DFT results

formula  symmetry  system  method  result  measured
hexagonal lithium phosphide  -  +2% (0001) biaxial strain  PBEsol  cell parameter a 4.285 Å; c lattice constant 7.496 Å; ρ 1.443 g/cc; mean NN distance 2.486 Å; minimum first-shell distance around P 2.474 Å; longest P–neighbour distance in the first coordination sphere 2.772 Å  unstrained Li3P (Na3As type, P63/mmc): a = 4.26, c = 7.58 Å; unstrained Li3P (hexagonal, P63/mmc): density 1.43 g/cm³
niobium monoxide  Pm-3m  -  PBEsol  cell parameter a 4.189 Å; ρ 7.381 g/cc; mean NN distance 2.094 Å  a = 4.21 Å (vacancy-ordered rocksalt (Nb3O3)), density 7.3 g/cm³ (X-ray)
ordered Mg0.5Zn0.5O  P3m1  +1% (0001) biaxial strain  PBEsol  cell parameter a 3.298 Å; c lattice constant 5.058 Å; ρ 4.241 g/cc; mean NN distance 1.978 Å; minimum first-shell distance around Zn 1.983 Å; longest Zn–neighbour distance in the first coordination sphere 1.987 Å  -
CsK2Sb  Fm-3m  at 3 GPa  PBEsol  cell parameter a 8.134 Å; ρ 4.108 g/cc; mean NN distance 3.522 Å; minimum first-shell distance around K 3.522 Å; longest K–neighbour distance in the first coordination sphere 3.522 Å; ΔV/V -14.01 %  CsK2Sb (DO3 type, cubic, Fm-3m) at ambient pressure: a = 8.61 Å
ordered Ta0.5Nb0.5C  P4/mmm  -  PBEsol  cell parameter a 3.145 Å; c lattice constant 4.441 Å; ρ 11.26 g/cc; mean NN distance 2.221 Å  -
tiemannite (mercury selenide)  -  8 GPa  r2SCAN  cell parameter a 5.952 Å; ρ 8.807 g/cc; mean NN distance 2.577 Å; minimum first-shell distance around Hg 2.577 Å; longest Hg–neighbour distance in the first coordination sphere 2.577 Å; ΔV/V -11.23 %  HgSe (F-43m) at ambient pressure: a = 6.08 Å; HgSe (tiemannite, F-43m) at ambient pressure: density 8.266 g/cm³
NbRu2Al  Fm-3m  at 3 GPa  PBEsol  cell parameter a 6.100 Å; ρ 9.425 g/cc; mean NN distance 2.641 Å; minimum first-shell distance around Nb 2.641 Å; longest Nb–neighbour distance in the first coordination sphere 2.641 Å; ΔV/V -1.156 %  NbRu2Al (Fm-3m) at ambient pressure: a = 6.15 Å (295 K, powder X-ray diffraction)
HfTaNb2N4  P-6m2  -  PBEsol  cell parameter a 2.987 Å; c lattice constant 11.03 Å; ρ 11.72 g/cc; mean NN distance 2.193 Å  -
zinc-blende CdS  F-43m  -0.75% biaxial strain in the (111) plane  PBEsol  cell parameter a 5.818 Å; ρ 4.873 g/cc; mean NN distance 2.519 Å; minimum first-shell distance around Cd 2.519 Å; longest Cd–neighbour distance in the first coordination sphere 2.521 Å; strain perpendicular to the (111) plane 0.636 %  unstrained CdS (cubic, F-43m): density 4.82 g/cm³; unstrained CdS (β (cubic), F-43m): a = 5.818 Å
rock-salt hafnium nitride  Fm-3m  10 GPa  PBEsol  cell parameter a 4.453 Å; ρ 14.48 g/cc; mean NN distance 2.226 Å; minimum first-shell distance around N 2.226 Å; longest N–neighbour distance in the first coordination sphere 2.226 Å; ΔV/V -3.226 %  HfN (Fm-3m) at ambient pressure: density 14 g/cm³ (theoretical density); HfN (cubic, Fm-3m) at ambient pressure: a = 4.51 Å (powder)
Hf2Ge  I4/mcm  +2.4% biaxial strain in the (001) plane  PBEsol  cell parameter a 6.713 Å; c lattice constant 5.180 Å; ρ 12.22 g/cc; mean NN distance 2.764 Å; minimum first-shell distance around Ge 2.590 Å; longest Ge–neighbour distance in the first coordination sphere 2.851 Å  unstrained Hf2Ge (CuAl2 type, I4/mcm): a = 6.58, c = 5.37 Å
K3OI  Pm-3m  4 GPa  PBEsol  cell parameter a 5.033 Å; ρ 3.389 g/cc; mean NN distance 2.725 Å; minimum first-shell distance around I 3.559 Å; longest I–neighbour distance in the first coordination sphere 3.559 Å; ΔV/V -12.81 %  K3OI (Pm-3m) at ambient pressure: a = 5.283 Å (diffraction)
LaCu2  P6/mmm  7.5 GPa  PBEsol  cell parameter a 4.205 Å; c lattice constant 3.550 Å; ρ 8.125 g/cc; mean NN distance 2.621 Å; minimum first-shell distance around Cu 2.428 Å; longest Cu–neighbour distance in the first coordination sphere 2.428 Å  LaCu2 (P6/mmm) at ambient pressure: a = 4.346, c = 3.82 Å (300 K, powder X-ray diffraction)
ordered In0.5Al0.5N  R-3m  -  PBEsol  cell parameter a 3.076 Å; c lattice constant 15.27 Å; ρ 6.762 g/cc; mean NN distance 2.139 Å  -
CaMg2Sb2  P-3m1  -0.5% (0001) biaxial strain  PBEsol  cell parameter a 4.620 Å; c lattice constant 7.489 Å; ρ 3.986 g/cc; mean NN distance 2.911 Å; minimum first-shell distance around Sb 2.833 Å; longest Sb–neighbour distance in the first coordination sphere 3.223 Å  unstrained CaMg2Sb2 (Al2CaSi2 type, P-3m1): density 3.95 g/cm³ (direct density measurement); unstrained CaMg2Sb2 (CaAl2Si2 type, trigonal, P-3m1): a = 4.66, c = 7.58 Å (literature diffraction)
hexagonal nickel nitride  -  -  PBEsol  cell parameter a 4.547 Å; c lattice constant 4.238 Å; ρ 8.320 g/cc; mean NN distance 1.857 Å  a = 4.622, c = 4.306 Å; Ni3N (hexagonal, P6322): density 7.66 g/cm³
zinc-blende CdTe  F-43m  -3% uniaxial strain along [111]  PBEsol  cell parameter a 6.469 Å; ρ 5.896 g/cc; mean NN distance 2.790 Å; minimum first-shell distance around Te 2.790 Å; longest Te–neighbour distance in the first coordination sphere 2.806 Å; mean transverse strain ε_trans 0.907 %  unstrained CdTe (F-43m): density 5.86 g/cm³ (300 K); unstrained CdTe (β, cubic, F-43m): a = 6.48 Å
ordered Hf0.5Zr0.5TiN  Amm2  -  r2SCAN  cell parameter a 3.155 Å; lattice parameter b 7.014 Å; c lattice constant 7.590 Å; ρ 7.781 g/cc; mean NN distance 2.143 Å  -
Hf2TiC3  P-3m1  -  PBEsol  cell parameter a 3.194 Å; c lattice constant 7.785 Å; ρ 10.64 g/cc; mean NN distance 2.243 Å  -
D022-TiGa3  -  +1% (001) biaxial strain  PBEsol  cell parameter a 3.783 Å; c lattice constant 8.632 Å; ρ 6.911 g/cc; mean NN distance 2.675 Å; minimum first-shell distance around Ga 2.675 Å; longest Ga–neighbour distance in the first coordination sphere 2.870 Å  unstrained TiGa3 (D022, I4/mmm): a = 3.789, c = 8.734 Å
rock-salt strontium telluride  Fm-3m  -  PBEsol  cell parameter a 6.614 Å; ρ 4.941 g/cc; mean NN distance 3.307 Å; mean interatomic distance between tellurium and its 6 nearest neighbouring atoms 3.307 Å  a = 6.659 Å (powder, X-ray diffraction), density 4.83 g/cm³ (rock-salt)
half-Heusler yttrium platinum antimonide  -  2 GPa  PBEsol  cell parameter a 6.491 Å; ρ 9.853 g/cc; mean NN distance 2.811 Å; minimum first-shell distance around Y 2.811 Å; longest Y–neighbour distance in the first coordination sphere 2.811 Å; ΔV/V -1.709 %  YPtSb (F-43m) at ambient pressure: a = 6.516 Å (diffraction)
epsilon-Ti2N  P42/mnm  +3.6% biaxial strain in the (001) plane  PBEsol  cell parameter a 5.080 Å; c lattice constant 2.957 Å; ρ 4.776 g/cc; mean NN distance 2.064 Å; minimum first-shell distance around Ti 2.064 Å; longest Ti–neighbour distance in the first coordination sphere 2.151 Å  unstrained Ti2N (P42/mnm): density 4.913 g/cm³ (X-ray density); unstrained Ti2N (anti-rutile type, P42/mnm): a = 4.943, c = 3.036 Å (298 K)
cubic titanium carbide  -  -  PBEsol  cell parameter a 4.293 Å; ρ 5.027 g/cc; mean NN distance 2.147 Å  a = 4.329 Å (NaCl (B1) type, stoichiometric composition), density 4.93 g/cm³ (cubic, 293 K)